DFT results

## Au3InBi (P2/m), -1% biaxial strain in the (001) plane
PBEsol results
remark: doubtful: the k-mesh, or the interpolation on it, may be too coarse
average DOS within approximately ±0.2 eV of the Fermi level: 0.328 states/eV per atom

## Ti3AlN (Pm-3m), -0.75% biaxial strain in the (001) plane
MACE-MPA-0 (machine-learned potential) results
mean atomic volume: 14 Å³ per atom

## 4H-tin disulfide
PBE results
electron band mass: 0.39 m₀

## K2WBr3I3 (R3m)
PBEsol results
average DOS within approximately ±0.2 eV of the Fermi level: 1.008 states/eV per atom

## WSeTe (P6̄m2, No. 187), -1.5% (0001) biaxial strain
r²SCAN+D3(BJ) results
hole conductivity effective mass (directional harmonic mean): 0.654 m₀
energy relative to the unstrained structure: 6.430 meV per atom
⟨σ_∥⟩ (tension positive): -3.126 GPa

## TaNbO₅ (I4mm, No. 107)
PBE results
formation enthalpy: -2.7 eV atom⁻¹

## HfNb₃N₄ (P6̄m2, No. 187)
PBE results
average DOS within approximately ±0.2 eV of the Fermi level: 0.184 states/eV per atom

## ordered Sn₀.₅Ge₀.₅ (P3m1, No. 156)
r²SCAN+D3(BJ) results
remark: doubtful: it includes the strain energy of another functional's geometry
formation enthalpy: 0.1 eV atom⁻¹

## ordered PbS₀.₈Te₀.₂ (I4̄m2, No. 119)
PBEsol results
formation enthalpy: -0.2 eV atom⁻¹

## Ga₂AlN₃ (P3m1, No. 156), pressurized to 12 GPa
PBEsol results
change in cell volume: -5.374 %

## Sn₃Se₄Te₂ (P3̄m1, No. 164), -2% (0001) biaxial strain
r2SCAN results
remark: doubtful: the k-mesh, or the interpolation on it, may be too coarse
average DOS within approximately ±0.2 eV of the Fermi level: 0.235 states/eV per atom

## Fe2Co2PdNi3 (Pmm2)
PBEsol results
maximum first-shell bond length around iron: 2.578 angstrom

## ScSbSe₂Te, isolated sheet
PBEsol results
remark: doubtful
electron affinity (EA): 4.9 eV

## BaCaLaAsO₆ (F4̄3m, No. 216)
PBE results
density: 5.477 g cm⁻³
mean nearest-neighbor separation: 2.137 angstrom
a-axis lattice constant: 8.392 angstrom
mean bond length between the La site and its 6 nearest neighbours: 2.325 angstrom

## Sr2TiSnO6 (Pmm2)
PBE results
remark: without LO-TO splitting
highest phonon wavenumber at q = 0 (without LO–TO splitting): 732 1/cm

## aragonite-type lanthanum borate, pressurized to 3 GPa
PET-OMat-S (machine-learned potential) results
mean atomic volume: 12 Å³ per atom
measured: LaBO3 (Pnma) at ambient pressure: volume = 12.52 Å³/atom (diffraction)

## ordered Cd₀.₅Zn₀.₅Te (P3m1, No. 156), uniaxial strain ∥ [112̄0]: -0.75%
PET-MAD-S 1.6 (machine-learned potential) results
frequency of the lowest Γ-point optical mode (negative values denote imaginary frequencies): 33.46 1/cm

## SrCaTi2O6 (I-42m)
rigid-ion Morse (force field) results
remark: without LO-TO splitting
highest phonon wavenumber at q = 0 (without LO–TO splitting): 881 1/cm

## CaTi₂Ga₂ (P4/nmm, No. 129), at the lattice parameters of CaTi₂Pb₂
PBEsol results
maximum spin magnetic moment on a single atom: 0.926 μ_B

## Cs₄RhCuC₄ (P3̄m1, No. 164), +4.5% biaxial strain in (112̄0), no Poisson relaxation
PET-OMat-S (machine-learned potential) results
energy relative to the unstrained structure: 37.27 meV per atom
⟨σ_∥⟩ (tension positive): 4.013 GPa

## RuCoAl (Cmcm, No. 63), +3% (001) biaxial strain
SevenNet-0 (machine-learned potential) results
mean atomic volume: 13 Å³ per atom

## Ti₂ZrS₆ (P3̄m1, No. 164), at the lattice parameters of Hf₂ZrS₆
LDA results
remark: doubtful: the gap is so narrow that the bands may be crossed or inverted
theoretical energy gap: 0.1 eV

## Cd₂HgTe₃ (I4̄m2, No. 119), -1.6% (001) biaxial strain
PET-OMAD-S (machine-learned potential) results
energy relative to the unstrained structure: 1.878 meV per atom
⟨σ_∥⟩ (tension positive): -0.566 GPa

## LiIn₃ (Pm3̄m, No. 221)
PBEsol results
mean atomic volume: 23 Å³ per atom

## Cd4Te3Se (P-43m), +1.8% shear strain between [001] and [110]
HSE06@PBE results
theoretical smallest direct gap: 1.278 eV

## fluorite magnesium fluoride
vdW-DF-cx results
frequency of the lowest Γ-point optical mode (negative values denote imaginary frequencies): 290.8 1/cm

## Pb₃HfTi₂O₉ (Cmmm, No. 65), pressurized to 8 GPa
PBE results
theoretical smallest direct gap: 2.099 eV

## Y2ScAlO6 (P-6m2), -0.5% biaxial strain in the (0001) plane
MACE-MPA-0 (machine-learned potential) results
frequency of the lowest Γ-point optical mode (negative values denote imaginary frequencies): 99.80 1/cm

## CoCuSbP (P3m1, No. 156)
SevenNet-0 (machine-learned potential) results
mean atomic volume: 16 Å³ per atom

## NaTiNBr (R3m, No. 160), -1.5% (0001) biaxial strain
optB86b-vdW results
theoretical energy gap: 0.0 eV

## LiYF2I2 (R3m)
optB88-vdW results
electron band mass: 2.55 m₀

## Li₂Ge₅ (P4/mbm, No. 127)
PBEsol results
formation enthalpy: -0.1 eV atom⁻¹